Calculated properties

GFN1-xTB (tight binding) predicts that Ga3P2As (Imm2) (on the lattice of In3P2As) has a shear modulus (Hill average) of 26.18 GPa, a Young's modulus (Hill average) of 59.86 GPa, a Poisson's ratio (Hill average) of 0.143, a longitudinal speed of sound in a polycrystal of 4.211 km/s, a transverse speed of sound in a polycrystal of 2.717 km/s and an elastic Debye temperature of 296.0 K.
SevenNet-l3i5 (machine-learned potential) predicts that TiCrCAs (R3m) has a shear modulus (Hill average) of 63.23 GPa, a Young's modulus (Hill average) of 169.3 GPa, a highest zone-centre vibration of the computed cell of 709.2 cm⁻¹, a Poisson's ratio (Hill average) of 0.339, a longitudinal speed of sound in a polycrystal of 6.402 km/s and a transverse speed of sound in a polycrystal of 3.159 km/s.
MACE-MPA-0 (machine-learned potential) predicts that ZnMgGe2O6 (R3) has a shear modulus (Hill average) of 72.76 GPa, a Young's modulus (Hill average) of 189.4 GPa, an elastic constant C11 of 324.2 GPa, an elastic constant C12 of 133.7 GPa, an elastic constant C13 of 74.66 GPa and an elastic constant C33 of 246.7 GPa.
MACE-MPA-0 (machine-learned potential) gives Ru6PdNiSi4 (ruthenium palladium nickel silicide) (Pm) a shear modulus (Hill average) of 83.44 GPa and a Young's modulus (Hill average) of 225.5 GPa.
RPBE+D3 predicts that InB3P4 (P-43m) (remark: doubtful) has a shear modulus (Hill average) of 75.14 GPa, a Young's modulus (Hill average) of 186.2 GPa, an elastic constant C11 of 202.8 GPa, an elastic constant C12 of 77.12 GPa, an elastic constant C44 of 84.67 GPa and a Poisson's ratio (Hill average) of 0.239.
MACE-MPA-0 (machine-learned potential) gives Ga7AlPAs7 (Cm) a shear modulus (Hill average) of 34.40 GPa, a Young's modulus (Hill average) of 88.94 GPa, a Poisson's ratio (Hill average) of 0.293, a Vickers hardness (empirical estimate) of 5.194 GPa, a longitudinal speed of sound in a polycrystal of 4.965 km/s and a transverse speed of sound in a polycrystal of 2.687 km/s.
SevenNet-l3i5+D3(BJ) (machine-learned potential) predicts that ordered ZrSe1.5S0.5 (Cm) has a shear modulus (Hill average) of 20.87 GPa, a Young's modulus (Hill average) of 52.85 GPa and a Poisson's ratio (Hill average) of 0.267.
PET-OMat-S (machine-learned potential) gives the Ru-Pt compound Ru5Pt (P-6m2) a shear modulus (Hill average) of 140.6 GPa, a Young's modulus (Hill average) of 362.2 GPa, an elastic constant C11 of 498.2 GPa, an elastic constant C12 of 182.2 GPa, an elastic constant C13 of 165.4 GPa and an elastic constant C33 of 536.3 GPa.
PBEsol predicts that CuPt-ordered In0.5Ga0.5As (R3m) has a shear modulus (Hill average) of 31.72 GPa, a Young's modulus (Hill average) of 81.04 GPa, an elastic constant C11 of 105.8 GPa, an elastic constant C12 of 40.05 GPa, an elastic constant C13 of 33.13 GPa and an elastic constant C33 of 121.8 GPa.
PET-OMat-S (machine-learned potential) predicts that Ruddlesden–Popper Sn2Ba3O7 has a shear modulus (Hill average) of 60.47 GPa, a Young's modulus (Hill average) of 152.7 GPa, an elastic constant C11 of 196.5 GPa, an elastic constant C12 of 55.96 GPa, an elastic constant C13 of 66.60 GPa and an elastic constant C33 of 193.4 GPa.
SevenNet-l3i5 (machine-learned potential) predicts that CdGa2O4 (Cc) has a shear modulus (Hill average) of 21.41 GPa, a Young's modulus (Hill average) of 57.84 GPa, a Poisson's ratio (Hill average) of 0.351, a longitudinal speed of sound in a polycrystal of 4.167 km/s, a transverse speed of sound in a polycrystal of 1.998 km/s and an elastic Debye temperature of 277.7 K.
LDA gives ordered Si0.5Ge0.5 (Pmma) a shear modulus (Hill average) of 61.34 GPa and a Young's modulus (Hill average) of 148.6 GPa.
MACE-MPA-0 (machine-learned potential) gives the Ag-Cu-Pd-Sn compound Ag2Cu3PdSn2 (Pm) a shear modulus (Hill average) of 23.06 GPa and a Young's modulus (Hill average) of 63.81 GPa.
SevenNet-0 (machine-learned potential) predicts that NbSiC2 (P63mc) has a shear modulus (Hill average) of 67.28 GPa, a Young's modulus (Hill average) of 181.0 GPa, an elastic constant C11 of 300.8 GPa, an elastic constant C12 of 135.8 GPa, an elastic constant C13 of 139.7 GPa and an elastic constant C33 of 319.1 GPa.
As measured, Se (P3221) has a shear modulus of 9 GPa, a Young's modulus of 24 GPa, a C11 of 18.7 GPa (hexagonal, single crystal, 300 K), a C12 of 7.3 GPa (trigonal, single crystal, 298 K) and a C13 of 20.2 GPa (at room temperature, on a single crystal). PBE predicts that trigonal Se (P3221) has a shear modulus (Hill average) of 6.97 GPa, a Young's modulus (Hill average) of 17.02 GPa, an elastic constant C11 of 8.52 GPa, an elastic constant C12 of 2.85 GPa and an elastic constant C13 of 9.85 GPa.
SevenNet-0 (machine-learned potential) gives PbRu3O8 (lead ruthenium oxide) (Cmmm) a shear modulus (Hill average) of 56.51 GPa and a Young's modulus (Hill average) of 153.6 GPa.